## Al2SeS, two-dimensional structure
HSE06@PBE results
calculated energy gap: 2.87 eV

## Ge2Al2O5 [P-3m1, #164]
rVV10 results
V/N: 11.5 Å3/atom

## AuCuSnBi [P2/m, #10], -0.8% strain applied along the [010] axis
PBE results
maximum first-shell bond length around gold: 2.963 Å

## face-centered cubic Au
WC+SOC results
D(E) averaged from about 0.4 eV below to about 0.4 eV above E_F: 0.300 states/eV per atom

## GaAlSb2 [P-4m2, #115]
PBE results
D_calc: 4.685 g cm⁻³
⟨d_NN⟩: 2.695 Å
a: 4.405 Å
c-axis length: 6.215 Å
mean bond length between the Sb site and its 4 nearest neighbours: 2.695 Å

## TaTi3C4 [P-43m]
PET-OMat-S (machine-learned potential) results
frequency of the lowest Γ-point optical mode (negative values denote imaginary frequencies): 169.4 cm⁻¹

## Ta2Nb2CN3 [I4/mmm]
r²SCAN results
a: 4.421 Å
c-axis length: 8.869 Å
D_calc: 11.53 g cm⁻³
⟨d_NN⟩: 2.191 Å
minimum first-shell distance around Ta: 2.211 Å
maximum first-shell bond length around tantalum: 2.217 Å

## wurtzite AlSb, biaxially strained by +0.75% in the (0001) plane
PBEsol results
lattice strain Δd/d_0 of the (0001) planes: -0.364 %

## CaCr3O7 [Pmmn, #59]
PBE+U results
a: 5.382 Å
length of lattice vector b: 10.61 Å
c-axis length: 5.062 Å

## GeSn2C3 [P3m1]
rev-vdW-DF2 results
D(E) averaged from about 0.2 eV below to about 0.2 eV above E_F: 0.205 states/eV per atom

## In2Ga3Sb5 [R3m, #160]
PBEsol results
D(E) averaged from about 0.2 eV below to about 0.2 eV above E_F: 0.036 states/eV per atom

## anatase (TiO2)
LDA+U results
calculated direct band gap: 2.706 eV
expt.: smallest direct gap = 3.98 eV (anatase, experiment quoted from earlier work)

## Mn2SiMoO7 [Cm, #8]
PBE+U results
net magnetic moment μ: 0.91 μB/atom

## SiO2 [P6222, #180], biaxially strained by +1% in the (10-10) plane
MACE-MPA-0 (machine-learned potential) results
strain energy E_s: 1.877 meV per atom
⟨σ_∥⟩ (tension positive): 2.147 GPa

## NbTi3O8 [C2/m, #12], biaxially strained by -1.2% in the (100) plane
PBEsol results
strain energy E_s: 2.971 meV per atom
⟨σ_∥⟩ (tension positive): -3.502 GPa

## WMo2ReTe8, two-dimensional structure
PBE results
net magnetic moment μ: 0.07 μB/atom

## HgO [P63mc, #186]
PBEsol+D3(BJ) results
remark: doubtful: it relaxed to a cell whose proportions differ from the given one's by over 8%
V/N: 16.4 Å3/atom
expt.: HgO (Imm2): volume = 16.13 Å³/atom (diffraction)

## Zn2STe [P3m1, #156], [1-100], [11-20] shear strain component = +3.38%
HSE06 results
calculated energy gap: 1.20 eV
expt.: unstrained ZnS0.5Te0.5 (alloy): band gap = 2.36 eV

## HfWN2 [P-6m2, #187], biaxially strained by -1.2% in the (0001) plane
r²SCAN results
D(E) averaged from about 0.2 eV below to about 0.2 eV above E_F: 0.180 states/eV per atom
average v_F: 3.027 10⁵ m/s
strain energy E_s: 6.684 meV per atom
⟨σ_∥⟩ (tension positive): -8.456 GPa

## As2S3, two-dimensional structure, uniaxially strained in-plane by +2%, normal to a shortest lattice vector
PBEsol results
in-plane transverse strain: -1.723 %

## MoCrS2Se2 [P3m1], -1.2% biaxial strain in the (0001) plane
rev-vdW-DF2 results
a: 3.145 Å
c-axis length: 12.76 Å
D_calc: 5.620 g cm⁻³
⟨d_NN⟩: 2.390 Å
minimum first-shell distance around Mo: 2.396 Å
maximum first-shell bond length around molybdenum: 2.519 Å

## TiNbCN [P4/mmm, #123]
rev-vdW-DF2 results
formation energy per atom: -1.27 eV/atom

## W3MoSe8 [Imm2], -0.75% biaxial strain in the (010) plane
PBE+D3(BJ) results
maximum first-shell bond length around selenium: 2.532 Å
lattice strain Δd/d_0 of the (010) planes: 0.302 %

## Zr2TiN3 [P-3m1, #164], biaxially strained by -1.5% in the (0001) plane
MACE-MPA-0 (machine-learned potential) results
V/N: 11.2 Å3/atom

## LaYCuS4 [I4mm, #107], under 10 GPa
PBEsol results
a: 4.101 Å
c-axis length: 14.99 Å
D_calc: 5.526 g cm⁻³
⟨d_NN⟩: 2.429 Å
minimum first-shell distance around Cu: 2.199 Å
maximum first-shell bond length around copper: 2.213 Å

## Al2SbBi [R3m, #160]
MACE-MPA-0 (machine-learned potential) results
remark: without LO-TO splitting
top zone-centre optical mode: 267 cm⁻¹

## Co9PtNi2 [P4/mmm], +4.5% biaxial strain in the (001) plane
PBEsol results
remark: doubtful
strain energy E_s: 31.38 meV per atom

## GeSiS4 [P-4m2, #115]
GW (G₀W₀@PBE) results
calculated energy gap: 2.65 eV

## orthorhombic MgGeN2, biaxially strained by +0.75% in the (001) plane
PET-OMat-S (machine-learned potential) results
V/N: 12.2 Å3/atom

## Al2PAs [R3m, #160], biaxially strained by -0.5% in the (0001) plane
GFN1-xTB (tight binding) results
V/N: 21.3 Å3/atom

## TaMnPb2Si2 [C2/m, #12]
PBEsol results
D_calc: 10.27 g cm⁻³
⟨d_NN⟩: 2.697 Å
a: 8.910 Å
length of lattice vector b: 3.555 Å
c-axis length: 7.569 Å
interaxial angle β in the conventional cell: 107.6 °

## Li2PtF6 [P42/mnm, #136], biaxially strained by +3% in the (001) plane
PBE results
remark: doubtful
effective mass of electrons: 2.50 m₀